compound & space group & case & method & result & measured \\
\hline
Cs2AlGaC4O12 & P-1 & [100] axis strained uniaxially by +1% & RS-DDH & calculated Eg (direct) 7.956 eV; median of the energy distribution of optical transitions 16.90 eV & - \\
PbZrP2O8 & C2/m & on the lattice of BaZrP2O8 & DFT-HSE06 & calculated Eg (direct) 5.635 eV & - \\
SiGe4 & R-3m & - & vdW-DF-C09 & calculated Eg (direct) 0.188 eV & Si0.2Ge0.8 (hexagonal (lonsdaleite, 2H) random alloy, P63/mmc): band gap = 0.57 eV (nanostructure, 4 K, photoluminescence) \\
GaSCl & Amm2 & biaxial ε∥ = +1.5%, (001) plane & HSE06+D3 & calculated Eg (direct) 4.321 eV; hole effective mass mh* harmonically averaged over directions 2.042 m₀; strain energy Es 1.782 meV atom⁻¹; average in-plane stress (σxx + σyy)/2 (tensile > 0) 0.951 GPa & - \\
La2AgN2O & C2/m & - & EV93 & calculated Eg (direct) 0.554 eV & - \\
HfSn2Se6 & R-3 & biaxial ε∥ = +1%, (0001) plane & r2SCAN+D3(BJ) & calculated Eg (direct) 0.673 eV & - \\
Sr2HFBr2 & P-4m2 & on the lattice of Ba2HFBr2 & r2SCANh & calculated Eg (direct) 5.277 eV & - \\
Sb2Se2Te & R3m & [11-20]–[1-100] shear strain: +2.25% & TASK & calculated Eg (direct) 0.727 eV & - \\